calcium pernitride [I4/mmm, no. 139]; PBE+D4; density of states within about 0.4 eV of the Fermi energy: 0.461 states/eV per atom
PtAu2Ga3 [C2, no. 5]; RPBE (remark: doubtful: the k-mesh, or the interpolation on it, may be too coarse); density of states within about 0.4 eV of the Fermi energy: 0.281 states/eV per atom
Nb3W2C2N3 [P3m1, no. 156], B-for-C substitution (B_C) (site 1 of 2), 25% B; r²SCAN; density of states within about 0.4 eV of the Fermi energy: 0.223 states/eV per atom
SnGe [P3m1, no. 156]; r²SCAN; density of states within about 0.4 eV of the Fermi energy: 0.117 states/eV per atom
WTiN2 [P-3m1, no. 164], neutral W vacancy defect (v_W), 36-atom cell; r²SCAN; density of states within about 0.4 eV of the Fermi energy: 0.356 states/eV per atom
pyrite-type palladium disulfide [Pa-3, no. 205]; GGA-PBE; density of states within about 0.4 eV of the Fermi energy: 0.589 states/eV per atom
Hf3C2N [I4/mmm, no. 139], Nb-for-Hf substitution (Nb_Hf) (next to 2 C and 4 N), 1 in 15; revTPSS; density of states within about 0.4 eV of the Fermi energy: 0.201 states/eV per atom
Ni3Au2Cd3 [Pmmm, no. 47], neutral Cd vacancy defect (v_Cd) (next to 4 Au, 4 Cd and 4 Ni), 32-atom cell; r2SCAN+rVV10; density of states within about 0.4 eV of the Fermi energy: 0.631 states/eV per atom
HfTi3Si4 [Pm]; GGA-PBE; density of states within about 0.4 eV of the Fermi energy: 0.379 states/eV per atom
BaSrNb2O6 [Fm-3m, no. 225]; GGA-PBE; density of states within about 0.4 eV of the Fermi energy: 0.237 states/eV per atom
MoAl5 [R-3c, no. 167], W-for-Mo substitution (W_Mo), 25% W; GGA-PBE; density of states within about 0.4 eV of the Fermi energy: 0.254 states/eV per atom
WSiC2 [P6_3mc, no. 186]; r2SCAN+D3(BJ)-ATM+SOC; density of states within about 0.4 eV of the Fermi energy: 0.408 states/eV per atom
SrAgAu4 [Cmmm, no. 65]; GGA-PBE; density of states within about 0.4 eV of the Fermi energy: 0.355 states/eV per atom; enthalpy of mixing ΔH_mix from the P6/mmm end members SrAg5 and SrAu5: -28.09 meV/atom
Sn2Ge5C [Pm, no. 6]; r²SCAN; density of states within about 0.4 eV of the Fermi energy: 0.216 states/eV per atom
vanadium(IV) sulfide, neutral vanadium vacancy defect (Va_V) in a sheet, 36-atom cell; GGA-PBEsol; density of states within about 0.4 eV of the Fermi energy: 0.521 states/eV per atom; spin polarization around the Fermi energy: 4.02 %; total magnetic moment per cell: 2.503 Bohr magnetons; maximum atom-resolved spin moment: 0.413 Bohr magnetons
Ta2SiGe [Imm2, no. 44], neutral interstitial Si (Si_i), 32-atom cell; r2SCAN+SOC; density of states within about 0.4 eV of the Fermi energy: 0.409 states/eV per atom
PdTiMoS6 [Cm, no. 8], Sb-for-S substitution (Sb_S) (site 4 of 6), 1 in 18; rev-vdW-DF2; density of states within about 0.4 eV of the Fermi energy: 0.304 states/eV per atom
Ba3HfPb2O9 [P4/mmm, no. 123], neutral Ba vacancy defect (v_Ba) (site 1 of 2), 30-atom cell; SCAN; density of states within about 0.4 eV of the Fermi energy: 0.658 states/eV per atom
Pt2Ni2Si3Ge [I4mm]; GGA-PBE (remark: doubtful: the average over energy may be far from the value at the Fermi level itself, and can even change the other way); density of states within about 0.4 eV of the Fermi energy: 0.250 states/eV per atom
Li2RhGa [I-4m2, no. 119], neutral Li vacancy defect (v_Li) (next to 4 Ga, 4 Li and 6 Rh), under -3% of biaxial strain in the (001) plane, 32-atom cell; GGA-PBEsol; density of states within about 0.4 eV of the Fermi energy: 0.325 states/eV per atom
LiMg14Sn [Amm2, no. 38]; r2SCAN+rVV10; density of states within about 0.4 eV of the Fermi energy: 0.367 states/eV per atom
NbSi6C7 [R3m, no. 160], P-for-Si substitution (P_Si) (site 5 of 6), 4.17% P; r²SCAN; density of states within about 0.4 eV of the Fermi energy: 0.150 states/eV per atom
WMoTe4 [Pm, no. 6], neutral W vacancy defect (v_W) (site 1 of 2), 24-atom cell; vdW-DF-C09; density of states within about 0.4 eV of the Fermi energy: 0.501 states/eV per atom
ZrPtSi2 [Pmn2_1, no. 31], As-for-Si substitution (As_Si) (next to 4 Pt, 3 Si and 3 Zr), 12.5% As; LDA; density of states within about 0.4 eV of the Fermi energy: 0.357 states/eV per atom
tungsten monophosphide [P-6m2, no. 187], neutral W vacancy defect (v_W), 36-atom cell; GGA-PBEsol; density of states within about 0.4 eV of the Fermi energy: 0.390 states/eV per atom
SnSi4CGe4 [Cm, no. 8], neutral Si vacancy defect (v_Si) (site 3 of 4), 30-atom cell; BLYP; density of states within about 0.4 eV of the Fermi energy: 0.134 states/eV per atom
Co3NiSi4 [R3, no. 146], neutral Si vacancy defect (v_Si) (next to 6 Co, 1 Ni and 6 Si), 32-atom cell; LDA; density of states within about 0.4 eV of the Fermi energy: 0.354 states/eV per atom
ZrSi2 [C2/c], Y substituting for Zr, 1 in 10; r²SCAN; density of states within about 0.4 eV of the Fermi energy: 0.196 states/eV per atom
Ta7NbC2N2 [Pm]; MS2; density of states within about 0.4 eV of the Fermi energy: 0.364 states/eV per atom
lacunar spinel V4GaS8 [F-43m, no. 216]; GGA-PBEsol; density of states within about 0.4 eV of the Fermi energy: 0.537 states/eV per atom; spin polarization around the Fermi energy: 4.64 %; maximum atom-resolved spin moment: 1.022 Bohr magnetons [experimental value: V4GaS8 (R3m): ordered moment = 0.3 μB (for V, the larger of two sites' moments, at 1.5 K, by neutron diffraction, on a powder)]
AlB2-type zirconium boride; MS2; density of states within about 0.4 eV of the Fermi energy: 0.095 states/eV per atom
ScNbSi2 [Pmc2_1, no. 26], neutral Si vacancy defect (v_Si) (next to 4 Nb, 3 Sc and 2 Si), 32-atom cell; GGA-PBE; density of states within about 0.4 eV of the Fermi energy: 0.432 states/eV per atom